First-principles data

orthorhombic Ba<sub>2</sub>SrAu (Pmmn, #59) by DFT-r2SCAN => average volume per atom 48.1 A^3/atom
trigonal SiC (P3m1, #156), biaxially strained by -2% in the (11-20) plane by GFN1-xTB (tight binding) => average volume per atom 11.0 A^3/atom [observed: unstrained SiC (R3m): volume = 10.36 Å³/atom (diffraction)]